Computed values

crystal, space group, system, method, remark, magnetic moment [μB/atom], experiment
Co₃NiF₄Br₄, Cm, -, rVV10, -, 0.92, -
MnRh₄ intermetallic, I4/m, -, rMS-RPBEl, not the ground state, 0.64, -
cobalt indium nitride Co₃InN, Pm3̄m, -, PBEsol, -, 0.52, -
TiAlCo₂ intermetallic, P4/mmm, -, r2SCAN+SOC, -, 0.25, "TiAlCo2 (L2_1, Fm-3m): saturation moment per atom 0.177 μB"
TiTa₂CN₂, P3m1, at the lattice parameters of TiW₂CN₂, HSE06, -, 0.05, -
lanthanum cobalt nickel oxide La₂CoNiO₆, R3̄, "+1.2% shear, axes [112̄0] and [11̄00]", HISS, -, 0.30, -
1T-vanadium ditelluride, P3̄m1, -, r2SCAN+D3(BJ), -, 0.42, -
barium iridium zinc oxide Ba₂IrZnO₆, Fm3̄m, at 6 GPa, AM05+U, not the ground state, 0.22, -
copper nickel lead oxide Cu₂NiPbO₄, P2/m, at the lattice parameters of Cu₂NiSnO₄, HSE06, -, 0.25, -
lanthanum manganese germanide LaMn₂Ge₂, Fmmm, -, r2SCAN+rVV10, -, 1.57, "LaMn2Ge2 (ThCr2Si2 type, I4/mmm): saturation moment per atom 0.6 μB (powder, 4.2 K, at 20 kOe, Faraday method)"
manganese zinc germanide MnZnGe, I4/mmm, -, HSE12s, -, 1.30, -
Ba₂MnTeO₆, Fm3̄m, -1.5% (001) biaxial strain, r2SCAN+rVV10, not the ground state, 0.50, -
Y₂Mn₂CSi₂, C2/m, at 1.5 GPa, PBEsol+SOC, -, 0.26, -
rubidium chromium sulfide RbCrS₂, R3m, "(101̄0) in-plane biaxial strain of +2%, no out-of-plane cell relaxation", PBEsol0, -, 0.75, -
RuNiGe, P4/nmm, -, PBEsol, -, 0.21, -
cesium hexafluoroosmate(V), R3̄, uniaxial strain ε = +3% along [11̄00], PBEsol, -, 0.38, -
MgMnO2, P4/mmm, -, HSE06, not the ground state, 1.25, -
rubidium sodium cerium sulfide Rb₂NaCe₃S₆, C2/m, -, SOGGA11, -, 0.25, -
BaMnSO, P2₁/m, +2% (010) biaxial strain, PBEsol, doubtful: it relaxed to a cell whose proportions differ from the given one's by over 8%, 0.00, -
Pt₂Fe₅Pd intermetallic, I4/mmm, -, PBEsol, -, 1.84, -
lanthanum iridium oxide La₆IrO₁₂, R3̄, uniaxial strain ε = +0.8% along [0001], AM05, -, 0.16, -
Heusler FeCo₂Ge, -, -, r2SCAN+SOC, -, 1.50, net moment 1.44 μB/atom
VPtS₃Te, P3m1, -, r2SCAN+rVV10, -, 0.22, -
CoAl₄ intermetallic, R3̄m, -, WC, -, 0.11, -
TiRuFeAl intermetallic, I4̄m2, -, r2SCAN, -, 0.23, -
sodium indium rhodium chloride Na₂InRhCl₆, R3, at the lattice parameters of Na₂LiRhCl₆, DD-r2SCANH, -, 0.20, -
Na₂Rh intermetallic, Fm3̄m, at 2 GPa, r2SCAN+SOC, -, 0.22, -
MoCo8, I4/mmm, -, r2SCAN, -, 1.47, -
europium platinum tin silicide EuPtSn₂Si, I4mm, -, HSE06, -, 1.40, -
VFe₃ intermetallic, Pm3̄m, uniaxial strain ε = -0.5% along [111], HSE06, doubtful, 1.25, -
MnPd5, Cmmm, -, MVS, -, 0.91, -
manganese platinum germanide Mn₂PtGe, P4/mmm, uniaxial strain ε = -1.2% along [100], r2SCAN, -, 1.97, -